Relaxed structures from a DFT study of La on In's site in InP (F-43m)

They can include metastable forms and reference structures, such as a clean host or a free molecule. Learned potentials proposed many of the starting structures, and made any amorphous part.

A periodic cell (In26LaP27, charge +1, net moment 1 μB), relaxed in DD-RSH-CAM:
54
Lattice="-8.8286 0 8.8286 0 8.8286 8.8286 -8.8286 8.8286 0" pbc="T T T"
In -5.919 3.077 2.911
In -3.048 0.186 3.037
In -8.868 5.826 3.114
P -4.424 4.492 4.404
P -7.379 7.407 4.418
P -10.3 10.387 4.452
In -5.789 0.186 5.783
In -2.929 3.077 5.897
In -11.755 5.899 5.904
In -5.915 5.928 5.889
In -8.85 8.874 5.897
In -8.833 2.867 5.984
P -7.368 4.426 7.357
P -10.298 7.381 7.36
P -4.446 7.402 7.357
P -7.375 10.348 7.361
P -13.201 10.389 7.357
P -10.273 13.381 7.383
In -11.675 2.869 8.827
In -5.947 2.922 8.829
In -14.542 5.828 8.793
In -8.833 5.901 8.824
In -3.1 5.859 8.837
In -11.758 8.875 8.808
In -5.914 8.871 8.833
In -8.839 11.834 8.818
La -8.739 16.914 8.92
P -16.259 10.235 10.221
P -10.298 4.426 10.291
P -13.235 7.406 10.281
P -7.367 7.379 10.291
P -10.294 10.348 10.284
P -4.469 10.38 10.29
P -13.311 13.184 10.323
P -7.405 13.387 10.253
P -10.676 15.97 10.667
In -8.824 2.92 11.707
In -11.765 5.928 11.746
In -8.823 8.87 11.745
In -5.903 5.913 11.753
In -14.725 8.886 11.758
In -11.783 11.769 11.781
P -10.297 7.403 13.215
P -7.367 10.379 13.191
P -16.161 13.183 13.173
P -13.239 16.181 13.247
P -13.227 10.279 13.259
P -10.319 13.147 13.342
In -8.815 5.859 14.558
In -14.704 11.769 14.703
In -11.73 8.867 14.757
P -15.815 15.972 15.814
P -13.145 13.148 16.168
P -10.165 10.141 16.326

A periodic cell (In26LaP27), relaxed in DD-RSH-CAM:
54
Lattice="-8.8286 0 8.8286 0 8.8286 8.8286 -8.8286 8.8286 0" pbc="T T T"
In -5.896 2.984 2.935
In -2.994 0.034 2.978
In -8.854 5.831 3.025
P -4.421 4.448 4.407
P -7.372 7.385 4.397
P -10.311 10.325 4.407
In -5.849 0.033 5.836
In -8.825 2.933 5.919
In -2.951 2.977 5.876
In -11.769 5.899 5.889
In -5.897 5.925 5.874
In -8.842 8.856 5.879
P -7.358 4.444 7.349
P -13.247 10.325 7.346
P -10.303 7.377 7.355
P -4.42 7.378 7.355
P -7.365 10.315 7.358
P -10.304 13.272 7.352
In -11.741 2.934 8.834
In -5.889 2.974 8.812
In -14.633 5.83 8.807
In -3.027 5.841 8.821
In -8.831 5.909 8.826
In -11.777 8.856 8.816
In -5.889 8.852 8.831
In -8.836 11.796 8.821
La -8.739 17.357 8.916
P -10.308 4.444 10.3
P -13.258 7.385 10.287
P -7.357 7.373 10.299
P -10.299 10.314 10.293
P -4.424 10.327 10.302
P -13.274 13.216 10.31
P -7.371 13.282 10.288
P -16.124 10.408 10.358
P -10.522 15.988 10.497
In -8.843 2.973 11.765
In -11.782 5.925 11.762
In -5.89 5.9 11.766
In -14.692 8.882 11.793
In -8.824 8.851 11.768
In -11.77 11.781 11.77
P -10.3 7.378 13.239
P -7.356 10.326 13.236
P -16.175 13.216 13.21
P -13.242 16.187 13.243
P -13.221 10.312 13.265
P -10.309 13.196 13.297
In -8.833 5.84 14.63
In -11.754 8.864 14.732
In -14.716 11.781 14.715
P -15.984 15.986 15.965
P -10.28 10.31 16.21
P -13.19 13.196 16.178

A periodic cell (In26LaP27, charge -2, net moment 2 μB), relaxed in DD-RSH-CAM:
54
Lattice="-8.8286 0 8.8286 0 8.8286 8.8286 -8.8286 8.8286 0" pbc="T T T"
In -2.811 2.772 0.182
In -5.887 2.969 2.946
In -11.756 8.766 3.004
P -4.41 4.449 4.422
P -7.358 7.402 4.379
P -10.299 10.322 4.427
In -3.159 8.807 5.693
In -2.93 2.985 5.903
In -5.885 5.949 5.88
In -14.646 8.765 5.903
In -8.821 8.848 5.887
In -8.632 2.808 6.006
In -11.692 5.736 5.967
P -7.301 4.489 7.382
P -4.384 7.348 7.391
P -10.286 7.365 7.372
P -13.231 10.322 7.364
P -7.335 10.297 7.381
P -10.274 13.267 7.389
In -11.767 8.848 8.841
In -8.805 5.92 8.857
In -5.87 8.828 8.863
In -14.741 11.766 8.864
In -8.798 11.785 8.862
In -11.748 14.711 8.93
P -16.411 10.307 10.075
P -10.285 4.479 10.347
P -7.321 7.34 10.35
P -13.275 7.4 10.303
P -10.277 10.298 10.329
P -13.219 13.199 10.341
P -7.347 13.288 10.317
P -10.279 16.223 10.332
P -4.439 10.241 10.406
In -14.919 8.915 11.568
In -17.63 11.764 11.741
In -11.775 5.945 11.778
In -8.806 8.829 11.806
In -14.664 14.701 11.821
In -8.872 14.729 11.791
In -11.708 11.783 11.866
P -13.414 10.302 13.071
P -7.254 10.239 13.228
P -10.277 7.351 13.296
P -16.146 13.194 13.258
P -10.146 13.176 13.315
P -13.152 16.086 13.33
In -17.562 14.694 14.733
In -14.628 11.781 14.775
P -10.968 10.88 15.488
P -16.124 16.181 16.196
P -13.16 13.155 16.339
La -9.427 9.057 17.001
In -14.677 14.702 17.627

A periodic cell (In26LaP27, charge -2), relaxed in DD-RSH-CAM:
54
Lattice="-8.8286 0 8.8286 0 8.8286 8.8286 -8.8286 8.8286 0" pbc="T T T"
In -2.96 2.808 0.18
In -5.882 2.967 2.947
P -4.404 4.444 4.424
P -7.376 7.366 4.39
P -10.293 10.305 4.422
In -8.64 2.835 5.843
In -2.933 2.961 5.893
In -5.881 5.936 5.887
In -8.822 8.834 5.894
P -7.319 4.424 7.338
P -10.291 7.339 7.367
P -4.392 7.362 7.375
P -13.229 10.305 7.365
P -7.338 10.291 7.377
P -10.281 13.252 7.378
In -8.831 5.847 8.829
In -11.762 8.832 8.841
In -5.882 8.815 8.867
In -14.703 11.796 8.851
In -8.807 11.777 8.854
In -11.746 14.728 8.889
P -16.251 10.348 10.227
P -10.322 4.423 10.335
P -7.346 7.298 10.315
P -13.27 7.364 10.282
P -10.282 10.291 10.327
P -13.207 13.226 10.332
P -7.348 13.266 10.311
P -10.267 16.224 10.288
P -4.472 10.229 10.432
In -14.83 8.847 11.657
In -8.875 14.726 11.737
In -8.807 2.966 11.774
In -11.771 5.934 11.772
In -8.793 8.814 11.783
In -11.73 11.776 11.844
In -14.678 14.701 11.814
In -11.746 17.581 11.806
P -13.358 10.285 13.13
P -7.221 10.227 13.191
P -10.283 7.354 13.262
P -16.159 13.224 13.281
P -10.174 13.203 13.264
P -13.165 16.096 13.324
In -11.885 8.827 14.592
In -17.595 14.731 14.745
In -14.677 17.577 14.748
In -14.646 11.775 14.759
In -11.708 14.557 14.783
P -10.868 10.895 15.592
P -16.196 16.226 16.231
P -13.213 13.187 16.317
La -9.326 9.302 17.161
In -14.743 14.717 17.608

A periodic cell (In26LaP27, charge -4), relaxed in DD-RSH-CAM with forces of up to 0.15 eV/Å left:
54
Lattice="-8.8286 0 8.8286 0 8.8286 8.8286 -8.8286 8.8286 0" pbc="T T T"
In -8.808 11.593 2.82
In -5.905 3.098 2.996
In -3.019 0.118 3.081
P -7.407 7.383 4.415
P -4.371 4.495 4.483
P -10.351 10.444 4.511
In -5.92 5.929 5.909
In -8.879 8.881 5.884
In -11.691 12.009 6.119
P -13.221 10.31 7.161
P -10.329 7.353 7.345
P -7.38 4.393 7.366
P -4.445 7.406 7.412
P -7.398 10.374 7.363
P -10.154 13.591 7.43
La -8.968 16.725 8.126
P -15.146 8.413 8.316
In -14.832 11.503 8.735
In -11.751 2.994 8.843
In -8.861 5.877 8.838
In -11.952 8.798 8.78
In -5.93 8.906 8.864
In -8.907 11.878 8.86
In -11.89 14.669 8.956
P -16.453 10.017 10.063
P -13.211 7.119 10.25
P -10.337 10.236 10.242
P -13.374 13.069 10.215
P -7.386 7.372 10.316
P -4.45 10.392 10.344
P -7.397 13.341 10.313
P -10.298 4.435 10.375
P -10.482 16.209 10.465
In -14.788 8.711 11.529
In -11.823 11.695 11.718
In -14.681 14.661 11.688
In -8.895 8.831 11.847
In -8.927 14.722 11.815
In -11.701 6 11.894
P -16.102 13.065 13.041
P -13.312 10.149 13.113
P -7.354 10.339 13.219
P -10.372 13.173 13.229
P -13.289 16.155 13.223
P -10.149 7.276 13.458
In -6.304 8.462 14.628
In -14.667 11.696 14.616
In -11.782 8.86 14.671
In -8.867 11.753 14.709
In -11.786 14.698 14.684
In -16.833 14.791 14.694
P -13.24 13.182 16.118
P -10.318 10.308 16.201
In -15.014 14.689 17.236

A periodic cell (In26LaP27, charge -3, net moment 1 μB), relaxed in DD-RSH-CAM:
54
Lattice="-8.8286 0 8.8286 0 8.8286 8.8286 -8.8286 8.8286 0" pbc="T T T"
In -8.836 11.587 2.803
In -5.908 3.08 2.976
In -3.052 0.101 3.068
P -7.407 7.383 4.417
P -4.393 4.493 4.469
P -10.366 10.414 4.488
In -5.925 5.93 5.911
In -8.895 8.867 5.879
In -11.685 12.012 6.054
P -13.193 10.352 7.195
P -10.352 7.346 7.336
P -7.382 4.394 7.366
P -4.436 7.399 7.398
P -7.412 10.356 7.352
P -10.161 13.569 7.408
La -8.966 16.746 8.169
P -15.095 8.343 8.294
In -11.77 2.977 8.846
In -8.879 5.873 8.823
In -11.936 8.799 8.787
In -5.939 8.887 8.842
In -14.838 11.525 8.755
In -8.908 11.864 8.84
In -11.89 14.671 8.943
P -16.452 10.017 10.063
P -10.337 10.252 10.24
P -13.369 13.072 10.218
P -13.183 7.165 10.311
P -7.403 7.367 10.296
P -4.471 10.373 10.33
P -7.402 13.334 10.294
P -10.315 4.429 10.357
P -10.498 16.193 10.474
In -14.791 8.742 11.564
In -5.901 5.809 11.666
In -11.818 11.706 11.723
In -8.889 8.842 11.82
In -8.921 14.729 11.814
In -11.675 5.983 11.917
P -16.151 13.067 13.046
P -13.303 10.167 13.125
P -7.361 10.339 13.22
P -10.364 13.18 13.227
P -13.322 16.123 13.2
P -10.125 7.306 13.45
In -14.703 11.688 14.602
In -6.112 8.62 14.655
In -11.774 8.866 14.675
In -8.874 11.758 14.719
In -11.809 14.692 14.68
In -16.887 14.782 14.734
P -13.258 13.156 16.106
P -10.318 10.309 16.212
In -14.865 14.685 17.365

A periodic cell (In26LaP27, charge -1, net moment 1 μB), relaxed in DD-RSH-CAM with forces of up to 0.13 eV/Å left:
54
Lattice="-8.8286 0 8.8286 0 8.8286 8.8286 -8.8286 8.8286 0" pbc="T T T"
In -3.012 2.992 0.058
P -4.415 4.424 4.409
P -7.363 7.367 4.397
P -10.299 10.303 4.416
In -3.015 8.823 5.826
In -8.734 2.94 5.867
In -2.945 2.95 5.882
In -11.743 5.84 5.904
In -5.883 5.913 5.878
In -8.823 8.833 5.887
P -7.331 4.44 7.358
P -4.409 7.35 7.364
P -10.3 7.361 7.36
P -13.242 10.304 7.354
P -7.35 10.301 7.364
P -10.296 13.245 7.357
In -5.867 2.972 8.828
In -8.827 5.888 8.829
In -11.773 8.838 8.831
In -5.878 8.827 8.836
In -8.819 11.783 8.838
In -11.79 14.689 8.846
In -5.905 14.718 8.821
P -10.31 4.438 10.315
P -7.353 7.35 10.304
P -13.267 7.374 10.29
P -10.294 10.302 10.307
P -4.405 10.275 10.322
P -16.169 10.404 10.323
P -13.233 13.224 10.321
P -7.343 13.243 10.31
P -10.362 16.09 10.385
In -14.757 8.855 11.735
In -8.834 2.98 11.791
In -11.785 5.919 11.769
In -8.817 8.831 11.776
In -11.747 11.775 11.807
In -5.869 11.753 11.768
In -14.704 14.716 11.774
In -8.832 14.681 11.79
In -11.771 17.63 11.793
P -10.301 7.361 13.244
P -13.293 10.3 13.196
P -7.316 10.278 13.228
P -16.171 13.236 13.243
P -10.255 13.222 13.268
P -13.213 16.155 13.258
In -8.819 5.867 14.687
In -14.695 11.776 14.727
In -14.682 17.636 14.695
P -10.62 10.619 15.888
P -16.118 16.123 16.098
P -13.263 13.264 16.208
La -9.053 8.989 17.447
